Calculated properties

- WZ indium(III) phosphide, +2% strain applied along the [0001] axis: HSE06@PBE calculated Eg (direct) 1.128 eV [observed: InP (P63mc): band gap = 1.42 eV (nanostructure, 300 K, photoluminescence)]
- TeSnO4 (No. 65): DFT (PBEsol) calculated Eg (direct) 1.736 eV
- AlTiTaO6 (No. 102): PBEsol+U calculated Eg (direct) 2.187 eV
- Ge11Si (No. 8), +0.5% equibiaxial strain in (010): DFT (PBEsol) (remark: doubtful: the gap is so narrow that the bands may be crossed or inverted) calculated Eg (direct) 0.056 eV
- BiInGa2O6 (No. 164): HSEsol calculated Eg (direct) 2.980 eV
- InAlN2 (No. 160), +1.6% strain applied along the [0001] axis: PBE+D3 calculated Eg (direct) 0.402 eV [observed: Al0.5In0.5N (alloy, wurtzite, P63mc): optical gap = 2.56 eV (film, sputtered on sapphire, degenerate n-type 10^20-10^21 cm-3, Burstein-Moss shifted)]
- LiBiPb2O6 (No. 146), -1% equibiaxial strain in (0001): DFT (PBEsol) calculated Eg (direct) 1.180 eV
- InAl2N3 (Cc), -2.25% biaxial strain in the (001) plane, other dimensions held: HSE06@PBE calculated Eg (direct) 3.569 eV
- Ga2Al3SbAs4 (No. 119): DFT (r2SCAN) calculated Eg (direct) 1.340 eV
- CdZn2SSe2 (No. 156): PBE0 calculated Eg (direct) 2.894 eV
- NaAgSe (No. 139): HSE06@PBE calculated Eg (direct) 2.930 eV
- Ga2Al4As3Sb3 (No. 8), -1.5% equibiaxial strain in (100): DFT (PBEsol) calculated Eg (direct) 0.328 eV
- AuScO3 (C2/c): DFT (r2SCAN) calculated Eg (direct) 1.325 eV
- SnGe2N4 (No. 74), under biaxial strain of +2% in the (001) plane, other dimensions fixed: HSE06@PBE calculated Eg (direct) 1.399 eV
- rubidium auride (No. 221), -1.5% equibiaxial strain in (001): PBE0 calculated Eg (direct) 2.314 eV
- Cd2SnGeO6 (R3): hybrid DFT (HSE06) calculated Eg (direct) 2.150 eV
- Ga4SbAs3 (P-43m): DFT (PBE) (remark: doubtful: the gap is so narrow that the bands may be crossed or inverted) calculated Eg (direct) 0.056 eV [observed: GaAs0.75Sb0.25 (alloy, F-43m): band gap = 1.08 eV (film, 300 K, photoemission)]
- Al3PAs2 (P3m1), +1.5% biaxial strain in the (0001) plane: WC calculated Eg (direct) 1.857 eV
- magnesium iron hexahydride (No. 225): DFT (r2SCAN) calculated Eg (direct) 2.466 eV
- BiScSeTe2, sheet: DFT-LDA calculated Eg (direct) 0.652 eV
- Mo2SSe3 (No. 31), -2.4% equibiaxial strain in (001): r²SCAN+rVV10 calculated Eg (direct) 1.235 eV
- W2MoO9 (No. 65), +4.5% equibiaxial strain in (001): HSE06@PBE calculated Eg (direct) 2.221 eV
- SnMgO2 (No. 99), at 8 GPa: LDA (VWN) calculated Eg (direct) 1.365 eV
- Y2Mn2O7 (No. 227), AFM, alternating (001) planes: DFT (PBE) calculated Eg (direct) 1.542 eV
- wurtzite gallium(III) nitride, -1.5% strain applied along the [0001] axis: HSE06@PBE calculated Eg (direct) 3.251 eV [observed: unstrained GaN (wurtzite, P63mc): band gap = 3.51 eV (2 K)]
- HfSSe (No. 156), under biaxial strain of +1% in the (0001) plane, other dimensions fixed: GW (G₀W₀@PBE) calculated Eg (direct) 2.556 eV
- La2RuTiO6 (No. 225), at 5 GPa: PBE0 calculated Eg (direct) 2.844 eV
- HfTi3O8 (Cm), +1.2% shear strain between [001] and [010]: hybrid DFT (HSE06) (remark: doubtful: the k-points may have missed a band edge, or a crossing of bands) calculated Eg (direct) 4.656 eV
- ZrSnSe4 (P-3m1): hybrid DFT (HSE06) calculated Eg (direct) 1.686 eV
- CSi9 (No. 82): AM05 calculated Eg (direct) 1.021 eV
- ScGaAl2N4 (P-42m): hybrid DFT (HSE06) calculated Eg (direct) 4.726 eV
- YSc2GaN4 (P4mm), on the lattice of YSc2InN4: DFT (PBE) calculated Eg (direct) 0.380 eV